## O6Pt3Zn (Cmmm), neutral platinum vacancy (4-fold site), supercell of 30 atoms
DFT-r2SCAN results
total spin magnetic moment of the cell: 2.001 μ_B
maximum atom-resolved spin moment: 0.264 μ_B

## ZrO2, (100) film, about 7 Å thick
HSE06@PBE results
conduction band minimum below the vacuum level: 3.20 eV

## AlB2In3P3Sb3 (P31m)
PET-OMat-S (machine-learned potential) results
K_0: 63 GPa

## HfS2Te2Zr, 2D slab
DFT-PBEsol results
work function φ: 5.00 eV

## InGa3Sb4 (P-43m), Sn substituting for Ga, 1 in 12
DFT (LDA) results
remark: doubtful: it includes the strain energy of another functional's geometry
energy of substitution: 0.86 eV

## ordered Cd0.5Hg0.5Te (11-20) surface (P3m1), 6.9 Å thin film
DFT-PBEsol results
conduction band minimum below the vacuum level: 3.87 eV

## Sn2SSe (Pmn21), (100) surface, 4.1 Å film
DFT-PBE results
calculated minimum direct band gap: 1.065 eV

## Al5Zn2 (C2/m)
SevenNet-0 (machine-learned potential) results
formation energy from the elements: 0.01 eV/atom

## CoFe, (110) slab, ≈12 Å thick, Fe → Ti substitution at the outermost Fe sites
DFT-r2SCAN results
remark: doubtful
work function φ: 4.29 eV

## HgTe (F-43m)
DFT-PBE results
volume per atom: 37.3 Å³/atom
lab value: volume = 33.50 Å³/atom (diffraction)

## Co2NiSi6 (100) surface (I4/mmm), 3.8 Å thin film
DFT (LDA) results
work function φ: 4.88 eV

## AgAlCo (110) surface (I4mm), 6.1 Å thin film
DFT-PBE results
calculated band-gap energy: 0.00 eV